How well do first-principles methods describe half-Heusler NbCoSn?

Lattice thermal conductivity at 300 K: calculated: GGA-PBEsol 20.45 W/(m K); PET-OMat-S (machine-learned potential) 16.52 W/(m K); Boltzmann equation in the hybrid HSE06, by the Boltzmann equation in HSE06 23.9 W/(m K); Boltzmann equation in r2SCAN 22.62 W/(m K); r²SCAN 23 W/(m K) | experiment: 9.8 W/(m K) (thermal conductivity, polycrystal, 323 K, less the electrons' part, laser flash)
Volume: calculated: PET-OMat-S+D3(BJ) (machine-learned potential) 17.24 Å³/atom; GGA-PBE 17.68 Å³/atom; r2SCAN+rVV10 17.23 Å³/atom; r²SCAN 17.38 Å³/atom; GGA-PBEsol 17.04 Å³/atom; SevenNet-0+D3(BJ) (machine-learned potential) 17.26 Å³/atom; HSE 17.04 Å³/atom; PET-OMat-S (machine-learned potential) 17.77 Å³/atom; LDA 16.58 Å³/atom | experiment: 17.53 Å³/atom (diffraction); 17.57 Å³/atom (diffraction)
Density: calculated: GGA-PBEsol 8.789 g/cm³; r²SCAN 8.62 g/cm³; GGA-PBE 8.46 g/cm³; r2SCAN+rVV10 8.69 g/cm³ | experiment: 8.51 g/cm³ (half-Heusler, polycrystal, 99.86% dense, spark plasma sintered, Archimedes); 8.54 g/cm³ (MgAgAs type, X-ray density)
Lattice constant a: calculated: GGA-PBEsol 5.891 Å; r²SCAN 5.929 Å | experiment: 5.952 Å (diffraction); 5.956 Å